ScZrP2 (P4/mmm) was studied in PET-OMAD-S (machine-learned potential), where its G_VRH equals 67.71 GPa, its E_VRH equals 171.3 GPa, its C11 equals 203.4 GPa, its C12 equals 127.1 GPa, its C13 equals 31.53 GPa and its C33 equals 307.9 GPa.
Within AM05, Te at the I position (3-fold site) in strontium iodide (Pbca) (sublattice concentration 1/16) (remark: doubtful: differences from other cells or methods may come from unequal k-meshes, smearings or other settings) is found to have a maximum site-projected spin moment of 0.816 μB.
The neutral Mg self-interstitial in LiMgBN2 (I-4m2) (vs. pure elements, 45 atoms/cell) was studied in r²SCAN+rVV10 (remark: doubtful: it includes the strain energy of another functional's geometry), where its ΔE_f equals 2.60 eV.
the (11-20) CsEuS2 surface (R-3m) (8.3 Å thick film) was studied in MACE-MPA-0 (machine-learned potential), where its surface energy γ equals 0.50 J/m².
Se at the P position (site 1 of 2) in In6P2As3Sb (P1) (sublattice concentration 1/4) was studied in r2SCAN meta-GGA, where its unit-cell edge length a equals 4.379 angstrom, its lattice constant b equals 7.550 angstrom, its c-axis length equals 11.49 angstrom, its ⟨d_NN⟩ (dopant site, 4-fold coordination) equals 2.780 angstrom and its relative variation of the volume per atom equals 2.344 %.
Within HISS, DyNi2P2 (I4/mmm) is found to have a magnetic moment of 1.00 μB per atom.
A (100) film of Rb2NaMnF6 (about 12 Å thick) was studied in HSE12, where its magnetic moment equals 0.40 μB per atom.
Within DFT-LDA, the (001) surface of YInO3 (Pnma) (8.2 Å film) is found to have an electron affinity of 4.43 eV.
TiRuSi (Pnma) was studied in r²SCAN+SOC, where its cell volume per atom equals 14.4 Å^3/atom. In the lab, TiRuSi (Ima2) shows a volume of 14.16 Å³/atom (diffraction).
Within EAM (force field), the (110) TiCoAgAl surface (P4mm) (12.1 Å thick film) is found to have a surface energy γ of 1.30 J/m².
the (100) Rb2GeBr2I2 surface (I4/mmm) (13.6 Å thick film) was studied in r2SCAN meta-GGA, where its ionization energy equals 5.17 eV.
Within HSE06+D3(BJ), F substituting for S in WMoSSe3 (R3m) (1 in 4) (remark: doubtful) is found to have a net magnetic moment of the simulation cell (spin only) of 1 μB and a maximum site-projected spin moment of 0.438 μB.
A neutral Al vacancy defect in aluminum niobate (F-43m) (supercell of 24 atoms) was studied in SCAN, where its net magnetic moment of the simulation cell (spin only) equals 3 μB and its maximum site-projected spin moment equals 0.401 μB.
Within PBEsol+DMFT, a neutral Ga vacancy defect in Heusler TiFe2Ga (supercell of 32 atoms) is found to have a largest long-lived d-shell local moment in the paramagnetic state of 1.195 μB and a maximum equal-time d-shell moment of 2.066 μB.
Within HSE06 hybrid DFT, the (101) LuAg4 surface (I4/m) (10.5 Å thick film) is found to have a WF of 4.16 eV.
Sn2TiSe6 (P-31m) was studied in HSE06 hybrid DFT (remark: doubtful: it includes the strain energy of another functional's geometry), where its formation enthalpy equals -0.59 eV per atom.